First-principles data

1. BiF3 (bismuth trifluoride) (space group R-3): r²SCAN+rVV10 volume 14.7 Å^3/atom; vs experimental value: BiF3 (Fm-3m): volume = 12.09 Å³/atom (295 K, diffraction)
2. stannite Cu2HgSiTe4 (space group I-42m): r²SCAN with spin-orbit coupling E_inv (r2SCAN, negative for inverted bands) 0.20 eV